DFT results

Calculations on Dy(H2PO2)3 [C2/m] with r²SCAN+rVV10 (remark: has imaginary modes) yield a largest imaginary phonon frequency of -86 cm-1 and an upper limit of the phonon spectrum of 2478 cm-1.
With r2SCAN, we obtain for tetragonal SmSF [P4/nmm, No. 129] a one-dimensional r.m.s. amplitude of vibration of samarium atoms at 0 K of 0.032 Å, a one-dimensional r.m.s. amplitude of vibration of sulfur atoms at 0 K of 0.048 Å and a one-dimensional r.m.s. amplitude of vibration of fluorine atoms at 0 K of 0.059 Å.
With r2SCAN, we obtain for α-WSnO4 a frequency-pressure slope of the highest phonon mode of 4.0 cm-1/GPa, a Grueneisen coefficient of the highest-lying vibrational mode of 0.33, a minimum mode Grüneisen parameter γ_min (ω ≥ 50 cm-1) of -9.4 and a volumetric elastic modulus of 82 GPa. Measurements on it find a bulk modulus of 73.6 GPa (synchrotron powder XRD in a diamond-anvil cell).
With r2SCAN, we obtain for monoclinic Sc4YLa3O12 [Pm, No. 6] (remark: signs depend on the cell's orientation) an electro-optic coefficient r21 of -0.10 pm/V, an electro-optic coefficient r31 of -0.07 pm/V, an electro-optic coefficient r53 of 0.06 pm/V and an electro-optic coefficient r51 of 0.03 pm/V.
Calculations on orthorhombic NdP3O9 [C2221, No. 20] with r2SCAN yield an elastic stiffness C11 of 178 GPa, an elastic stiffness C12 of 72.1 GPa, an elastic stiffness C13 of 30.4 GPa, an elastic stiffness C22 of 163 GPa, an elastic stiffness C23 of 13.9 GPa and an elastic stiffness C33 of 135 GPa.
Calculations on monoclinic EuLaI4 [C2/c, No. 15] (at 300 K) with r²SCAN+rVV10 yield a phonon frequency at 50% of cumulative κ_lat (grain size 100 nm) of 31 cm-1 and a phonon frequency at 90% of cumulative κ_lat (grain size 100 nm) of 87 cm-1.
Calculations on orthorhombic TiLaO3 [Pnma, No. 62] with r²SCAN+U yield an upper limit of the phonon spectrum of 656 cm-1, a phonon band centre of 309 cm-1, an equivalent Debye temperature for the first phonon frequency moment of 593 K, a largest gap in the vibrational density of states (VDOS) of 72 cm-1, a zero-point energy (ZPE) of 57.5 meV/atom and a specific heat capacity at constant volume cV (T = 298 K) of 0.432 J/(g K).
With r2SCAN, we obtain for TiSi2-type Al2Ru a mean phonon frequency ⟨ω⟩ for Ru atoms of 193 cm-1 and a mean phonon frequency ⟨ω⟩ for Al atoms of 316 cm-1.
Calculations on orthorhombic Ta3B4 [Immm, No. 71] with PBEsol + spin-orbit coupling yield a superconducting transition temperature for μ* = 0.10 of 0.57 K and a superconducting transition temperature for μ* = 0.16 of 0.00 K.
With r²SCAN+rVV10, we obtain for berndtite (SnS2) [P-3m1, No. 164] a mean phonon frequency ⟨ω⟩ for Sn atoms of 138 cm-1 and a mean phonon frequency ⟨ω⟩ for S atoms of 250 cm-1.
Calculations on BaDyFe4O7 [P1] with r²SCAN+U yield a phonon free energy at 50 K of 53 meV/atom, a phonon free energy at 100 K of 51 meV/atom, a phonon free energy at 200 K of 37 meV/atom, a phonon free energy at 298 K of 15 meV/atom, a phonon free energy at 600 K of -90 meV/atom and a phonon free energy at 1000 K of -287 meV/atom.
Calculations on trigonal AlMgYGe2 [P3m1, No. 156] with r2SCAN yield a plasma frequency of 1.7 eV, a Fermi-surface rms of the electron group velocity of 0.39 ×10⁶ m/s, a spin-summed Fermi-level DOS of 0.16 per eV per atom, an electron-phonon coupling parameter λep of 0.18, a transport e-ph coupling strength (λtr) of 0.21 and a phonon energy ħω where cumulative λtr(ω) reaches λtr/2 of 18 meV.
With r²SCAN+rVV10 and HSE06, we obtain for monoclinic MnP2S6 [C2, No. 5] a highest longitudinal piezoelectric constant e of 0.14 C m⁻², a maximum longitudinal piezoelectric strain coefficient of 2.1 pC/N, a largest piezoelectric shear constant d of 4.3 pC/N, an absolute value of the hydrostatic piezoelectric modulus dh of 0.5 pC/N, a maximum longitudinal piezoelectric voltage coefficient g33* of 18.4 mV m/N and a maximum thickness-mode electromechanical coupling coefficient k_t² of 0.2 %.
Calculations on K3Fe2O4 [Fdd2] with r²SCAN+U yield a phonon free energy at 50 K of 47 meV/atom, a phonon free energy at 100 K of 45 meV/atom, a phonon free energy at 200 K of 31 meV/atom, a phonon free energy at 298 K of 8 meV/atom, a phonon free energy at 600 K of -102 meV/atom and a phonon free energy at 1000 K of -306 meV/atom.
With HSE06 + spin-orbit coupling, we obtain for electrons in GaAl3P4 [P-43m] a peak thermoelectric power factor per relaxation time at room temperature of 8.9 ×10¹⁰ W/(m K² s), a peak thermoelectric power factor per relaxation time at 600 K of 27 ×10¹⁰ W/(m K² s) and a peak thermoelectric power factor per relaxation time at 900 K of 58 ×10¹⁰ W/(m K² s).
With HSE06 + spin-orbit coupling, we obtain for holes in Be4TeO7 [F-43m] a thermopower S with 1e+18 carriers/cm³ at 900 K of 850 μV/K, a thermopower S with 1e+19 carriers/cm³ at 900 K of 652 μV/K, a thermopower S with 1e+20 carriers/cm³ at 900 K of 453 μV/K and a thermopower S with 1e+21 carriers/cm³ at 900 K of 256 μV/K.